formula  symmetry  case  method  remark  result  measured
Pb₂VO₄  I4/mmm, No. 139  -  DFT (PBEsol)  -  density of states within about 0.2 eV of the Fermi energy 0.323 states/eV per atom; spin polarisation of the electronic states near the Fermi level 86.60 %; largest single-site spin moment (m_max) 0.775 μ_B  -
Pd₃Cu₂In₂  R3̄m, No. 166  under biaxial strain of -1% in the (0001) plane  hybrid DFT (HSE06)  -  density of states within about 0.2 eV of the Fermi energy 0.281 states/eV per atom; energy difference ΔE with respect to the unstrained lattice 2.689 meV atom⁻¹; average in-plane stress (σxx + σyy)/2 (tensile > 0) -2.743 GPa  -
Ti₅Ru₃  P4/mmm, No. 123  under biaxial strain of +0.8% in the (100) plane  SCAN  -  density of states within about 0.2 eV of the Fermi energy 0.737 states/eV per atom  -
Fe2Ni5Zn  I4/mmm  -  DFT (r2SCAN)  -  density of states within about 0.2 eV of the Fermi energy 0.678 states/eV per atom; spin polarisation of the electronic states near the Fermi level -51.92 %; largest single-site spin moment (m_max) 2.966 μ_B  -
MnFe₅CoNi  Immm, No. 71  under biaxial strain of +3% in the (001) plane  DFT (LDA)  -  density of states within about 0.2 eV of the Fermi energy 1.278 states/eV per atom; spin polarisation of the electronic states near the Fermi level -4.12 %; largest single-site spin moment (m_max) 2.413 μ_B  -
CaPd₃B  Pm3̄m, No. 221  -  LDA (VWN)  -  density of states within about 0.2 eV of the Fermi energy 0.717 states/eV per atom  -
Pd₆In  R3̄, No. 148  lattice fixed to that of Au₆In  HSEsol  -  density of states within about 0.2 eV of the Fermi energy 0.703 states/eV per atom  -
MgSc₂Ir  P4/mmm, No. 123  under biaxial strain of +0.5% in the (110) plane  LDA (VWN)  -  density of states within about 0.2 eV of the Fermi energy 0.651 states/eV per atom; avg. Fermi velocity vF 3.770 10⁵ m/s  -
CdHg₂Te₃  P3̄m1, No. 164  -  DFT (PBEsol)  doubtful  density of states within about 0.2 eV of the Fermi energy 0.498 states/eV per atom  -
Ti4InN2S  P-6m2  +2.4% biaxial strain in the (11-20) plane, other dimensions held  DFT (r2SCAN)  -  density of states within about 0.2 eV of the Fermi energy 0.566 states/eV per atom; energy difference ΔE with respect to the unstrained lattice 17.89 meV atom⁻¹; average in-plane stress (σxx + σyy)/2 (tensile > 0) 8.424 GPa  -
CaPd2SiP  I4mm  -0.5% uniaxial strain along [100]  MS0  -  density of states within about 0.2 eV of the Fermi energy 0.420 states/eV per atom  -
Sr₂FeMoSe₆  Fm3̄m, No. 225  -  r2SCAN+rVV10  -  density of states within about 0.2 eV of the Fermi energy 0.698 states/eV per atom; spin polarisation of the electronic states near the Fermi level 9.62 %; largest single-site spin moment (m_max) 3.382 μ_B  -
PtTaF₆  C2/m, No. 12  -  vdW-DF3-opt2  -  density of states within about 0.2 eV of the Fermi energy 0.487 states/eV per atom  -
MoCo₃Si₄  R3, No. 146  under biaxial strain of -3% in the (101̄0) plane  DFT (PBEsol)  -  density of states within about 0.2 eV of the Fermi energy 0.762 states/eV per atom; energy difference ΔE with respect to the unstrained lattice 26.85 meV atom⁻¹; average in-plane stress (σxx + σyy)/2 (tensile > 0) -12.31 GPa  -
Ca₂Ir₄ZnGa₃  P4̄m2, No. 115  -  DFT (PBEsol)  -  density of states within about 0.2 eV of the Fermi energy 0.344 states/eV per atom  -
PdPt₂Sb₂  R3̄m, No. 166  uniaxial strain ε = +1% along [112̄0]  WC  -  density of states within about 0.2 eV of the Fermi energy 0.375 states/eV per atom  -
CaNi₃Si₂  P6/mmm, No. 191  -  DFT (r2SCAN)  -  density of states within about 0.2 eV of the Fermi energy 0.598 states/eV per atom; GH 76.44 GPa; VRH Young's modulus 193.9 GPa; stiffness matrix element C11 203.2 GPa; stiffness matrix element C12 75.24 GPa; stiffness matrix element C13 108.2 GPa  -
L12 PdCu₃  Pm3̄m, No. 221  uniaxial strain ε = -1% along [001]  DFT (PBEsol)  -  density of states within about 0.2 eV of the Fermi energy 0.382 states/eV per atom; avg. Fermi velocity vF 6.914 10⁵ m/s; energy difference ΔE with respect to the unstrained lattice 0.410 meV atom⁻¹; uniaxial stress σ (positive in tension) -0.963 GPa  -
WV₂O₆  C2, No. 5  -  DFT (PBEsol)  not the ground state  density of states within about 0.2 eV of the Fermi energy 0.411 states/eV per atom; spin polarisation of the electronic states near the Fermi level 56.94 %; largest single-site spin moment (m_max) 1.277 μ_B  WV2O6 (P42/mnm): ordered moment 0.9 μB (for V, neutron powder diffraction)
Pd₅Cu₃  P4/mmm, No. 123  +0.75% [100]/[001] shear strain  r2SCAN+SOC  -  density of states within about 0.2 eV of the Fermi energy 0.915 states/eV per atom  -
NiCuCl₆  R3̄, No. 148  -  DFT (PBEsol)  -  density of states within about 0.2 eV of the Fermi energy 1.037 states/eV per atom  -
Ba₂CaAu  Pmmn, No. 59  under biaxial strain of -2.4% in the (100) plane  LAK  -  density of states within about 0.2 eV of the Fermi energy 1.098 states/eV per atom  -
Au₂Ga₂C₃  R3m, No. 160  lattice fixed to that of Au₂Al₂C₃  DFT (PBEsol)  -  density of states within about 0.2 eV of the Fermi energy 0.322 states/eV per atom  -
indium antimonide  P6̄m2, No. 187  lattice fixed to that of InBi  WC  -  density of states within about 0.2 eV of the Fermi energy 0.575 states/eV per atom; avg. Fermi velocity vF 8.993 10⁵ m/s  -
Cs₂CrClBr₅  I4mm, No. 107  under biaxial strain of -2.4% in the (001) plane  DFT (r2SCAN)  -  density of states within about 0.2 eV of the Fermi energy 0.544 states/eV per atom; spin polarisation of the electronic states near the Fermi level 62.50 %; largest single-site spin moment (m_max) 2.845 μ_B; energy difference ΔE with respect to the unstrained lattice 2.573 meV atom⁻¹; average in-plane stress (σxx + σyy)/2 (tensile > 0) -0.683 GPa  -
Sc₂NiAl₃  R3̄m, No. 166  -  DFT (r2SCAN)  -  density of states within about 0.2 eV of the Fermi energy 0.701 states/eV per atom; GH 75.71 GPa; VRH Young's modulus 184.0 GPa; stiffness matrix element C11 209.3 GPa; stiffness matrix element C12 58.21 GPa; stiffness matrix element C13 53.53 GPa  -
Nb2AlN  P63/mmc  +1.2% biaxial strain in the (10-10) plane  DFT (r2SCAN)  -  density of states within about 0.2 eV of the Fermi energy 0.269 states/eV per atom; energy difference ΔE with respect to the unstrained lattice 4.599 meV atom⁻¹; average in-plane stress (σxx + σyy)/2 (tensile > 0) 4.381 GPa  -
La₂FeAlO₆  P4/mmm, No. 123  -  WC  -  density of states within about 0.2 eV of the Fermi energy 0.272 states/eV per atom; spin polarisation of the electronic states near the Fermi level -64.74 %; largest single-site spin moment (m_max) 3.285 μ_B  -
AuSn  Pm-3m  -  DFT (LDA)  -  density of states within about 0.2 eV of the Fermi energy 0.415 states/eV per atom  -
Ti₄N₃SO  Cm, No. 8  under biaxial strain of -0.8% in the (001) plane  DFT (r2SCAN)  -  density of states within about 0.2 eV of the Fermi energy 0.380 states/eV per atom; energy difference ΔE with respect to the unstrained lattice 2.161 meV atom⁻¹; average in-plane stress (σxx + σyy)/2 (tensile > 0) -3.409 GPa  -
RbGeO  I4/mmm, No. 139  at 2 gigapascals  hybrid DFT (HSE06)  -  density of states within about 0.2 eV of the Fermi energy 0.132 states/eV per atom  -
ordered AgCdIn₀.₅Ga₀.₅  Pm, No. 6  under biaxial strain of +3.6% in the (001) plane  optB88-vdW  -  density of states within about 0.2 eV of the Fermi energy 0.336 states/eV per atom  -